Simulation summary

At the a photovoltaic cell's simulation (drift-diffusion, with HSE06's gap and AMSET on r2SCAN's bands) level, Ga4SnSb2Te (I-42m, no. 121) shows a power conversion efficiency under 520 nm laser illumination of 10.3 %, a J–V curve fill factor at a laser wavelength of 520 nm of 67 %, a J_sc/P_in (520 nm laser) of 419 mA/W and an open-circuit voltage under 520 nm laser illumination of 0.37 V.

As measured, SrSeO4 (P21/c) has a formation enthalpy of -1143 kJ/mol (298 K). At the r2SCAN level, SrSeO4 (strontium selenate) (I41/a, no. 88) shows an E_f of -1.85 eV per atom.

In the lab, CaMg3(CO3)4 (R32) shows a volume of 10.20 Å³/atom (diffraction). At the r2SCAN+rVV10 level, CaMg3(CO3)4 (R32, no. 155) shows a volume of 10.0 Å³/atom.

When LiBr (Fm-3m) is measured, the volume is 20.81 Å³/atom (diffraction). According to r2SCAN, B1 lithium bromide has a volume of 20.6 Å³/atom.

According to r2SCAN, TiRh2Cu (P4/mmm, no. 123) has a volume of 13.4 Å³/atom.

When Mo2C (phase not stated) is measured, the bulk modulus is 307 GPa. At the r2SCAN level, Mo2C (dimolybdenum carbide) (P-31m, no. 162) shows a bulk modulus B of 311 GPa.

According to r2SCAN, Rb2Mo3O10 (C2/c) has a magnetization M of 0.00 μ_B/atom.

At the HSE06 level, Mg5VO6 (C2/m) shows a theoretical bandgap of 3.24 eV.